First-principles data

compound; space group; system; theory; remark; result; measured
TaAs2; P6222; -; GGA-PBEsol; -; "mean density of states in a window of roughly ±0.4 eV centred on EF 0.520 states/eV per atom; max. Γ phonon freq. (computed cell) 213.7 cm-1"; -
Ti2Al2CN; Imm2, no. 44; -; SG4; -; formation energy per atom -0.59 eV atom⁻¹; -
Mo2TaVC2; Cm, no. 8; -; HSE; -; average volume per atom 12.3 Å3/atom; -
NbRh2; Cmcm; -; HSE; -; formation energy per atom -0.58 eV atom⁻¹; -
IrRh7; Fm-3m, no. 225; -; DFT-LDA; without LO-TO splitting; maximum zone-center phonon frequency (no LO-TO splitting) 258 cm-1; -
ZnAlBO4; I-4; -1.6% biaxial strain in the (001) plane; DFT-LDA; -; average volume per atom 9.8 Å3/atom; -
Ba2V2Se2OF2; I4/mmm; +1.5% uniaxial strain along [100], other dimensions held; r2SCAN+D3(BJ); not the ground state; magnetic moment per atom 0.67 Bohr magnetons per atom; -
Hf2In; P63/mmc, no. 194; -; r²SCAN; -; average volume per atom 21.5 Å3/atom; -
CaAg4P2; Cmmm, no. 65; -0.8% biaxial strain in the (001) plane; HSE; -; lowest zone-center optical phonon frequency (negative if imaginary) 70.27 cm-1; -
La2Ag4ZnIn3; Amm2, no. 38; -; GGA-PBEsol; -; "mean density of states in a window of roughly ±0.4 eV centred on EF 0.675 states/eV per atom; max. Γ phonon freq. (computed cell) 229.9 cm-1"; -
Ca2MnN2; C2/m, no. 12; -; HSE; not the ground state; magnetic moment per atom 0.40 Bohr magnetons per atom; -
Au2Al; P21/m, no. 11; -; HSE; -; formation energy per atom -0.31 eV atom⁻¹; Au2Al (γ): formation enthalpy = -104.7 kJ/mol
LuScGe2O7; C2; -; r2SCANh; -; calculated band gap Eg 5.68 eV; -
ZrPtCoZn; I-4m2, no. 119; -; optB88-vdW; -; "mean density of states in a window of roughly ±0.2 eV centred on EF 0.434 states/eV per atom; Fermi velocity averaged over the Fermi surface 4.109 10⁵ m/s; near-EF spin polarization 40.44 %; maximum local spin moment 1.011 Bohr magnetons"; -
GaO; Imm2, no. 44; -1% uniaxial strain along [010]; GGA-PBEsol; without LO-TO splitting; maximum zone-center phonon frequency (no LO-TO splitting) 619 cm-1; -
Ti6InSn; P-6m2, no. 187; -; r2SCAN+SOC; -; formation energy per atom -0.27 eV atom⁻¹; -
fluorite-type ErH2; -; -; GGA-PBEsol; -; "mean density of states in a window of roughly ±0.2 eV centred on EF 2.343 states/eV per atom; Fermi velocity averaged over the Fermi surface 0.516 10⁵ m/s; near-EF spin polarization -90.17 %; maximum local spin moment 2.499 Bohr magnetons"; ordered moment = 2.75 μB (powder, for Er, 166Er Mössbauer hyperfine field)
Hg4ZnSe2Te3; R3m; -3% biaxial strain in the (11-20) plane, other dimensions held; LC-ωPBE+SOC; doubtful: the cell isn't fully relaxed; "strain energy Es 24.29 meV atom⁻¹; mean in-plane stress (negative in compression) -4.657 GPa"; -
KInCl3; R3, no. 146; +0.5% biaxial strain in the (0001) plane; PET-OMAD-S (machine-learned potential); -; "strain energy Es 0.118 meV atom⁻¹; mean in-plane stress (negative in compression) 0.135 GPa"; -
Pd3Cu; P63/mmc; -; PET-MAD-S 1.6 (machine-learned potential); -; lowest zone-center optical phonon frequency (negative if imaginary) 36.29 cm-1; -
Ta3ZrVN5; P3m1, no. 156; -; MACE-MPA-0 (machine-learned potential); -; formation energy per atom -1.08 eV atom⁻¹; -
β-HfNCl; -; -; r²SCAN; -; formation energy per atom -2.13 eV atom⁻¹; -
Ga2AlPSb2; P3m1, no. 156; -; DFT-LDA; doubtful: it includes the strain energy of another functional's geometry; formation energy per atom -0.14 eV atom⁻¹; -
RhAsTe; Pmn21, no. 31; -; r²SCAN; -; "mean density of states in a window of roughly ±0.2 eV centred on EF 0.095 states/eV per atom; isotropic shear modulus μ (Hill approximation) 71.90 GPa; polycrystalline Young's modulus (Hill) 180.8 GPa; Poisson's ratio from the Hill-averaged bulk and shear moduli 0.258; polycrystalline longitudinal sound velocity 5.177 km/s; vt (polycrystal) 2.958 km/s"; -
Al6NP5; P3m1, no. 156; -; HSE; -; calculated band gap Eg 1.48 eV; -
SnHfO3; R3m, no. 160; -1.5% biaxial strain in the (0001) plane; PET-OMAD-S (machine-learned potential); -; "strain energy Es 5.873 meV atom⁻¹; mean in-plane stress (negative in compression) -4.452 GPa"; -
LaAuGa6; P4/mmm, no. 123; -1% biaxial strain in the (100) plane; GGA-PBEsol; -; "mean density of states in a window of roughly ±0.2 eV centred on EF 0.263 states/eV per atom; strain energy Es 1.508 meV atom⁻¹; mean in-plane stress (negative in compression) -1.333 GPa"; -
Ti4Nb3MoN4; I4mm, no. 107; -; BEEF-vdW; -; average volume per atom 12.7 Å3/atom; -
BeCd3SeTe3; Pmm2; -; r²SCAN; -; "ρ 5.564 g/cm^3; average nearest-neighbor distance 2.655 angstrom; unit-cell parameter a 4.339 angstrom; b 4.377 angstrom; lattice parameter c 12.70 angstrom; average nearest-neighbor distance at the 4-coordinate Be site 2.469 angstrom"; -
BaAlSiN3; P21, no. 4; -; GGA-PBEsol; -; "directional harmonic mean hole mass ⟨1/mh*⟩⁻¹ 0.930 m_e; isotropic shear modulus μ (Hill approximation) 103.8 GPa; polycrystalline Young's modulus (Hill) 255.9 GPa; Poisson's ratio from the Hill-averaged bulk and shear moduli 0.232; polycrystalline longitudinal sound velocity 7.619 km/s"; -
RhAl5; P-62m, no. 189; -; MACE-MPA-0 (machine-learned potential); -; average volume per atom 15.0 Å3/atom; -
Sr8N4Se; F-43m; -; r2SCAN+D3(BJ)-ATM; -; directional harmonic mean hole mass ⟨1/mh*⟩⁻¹ 0.847 m_e; -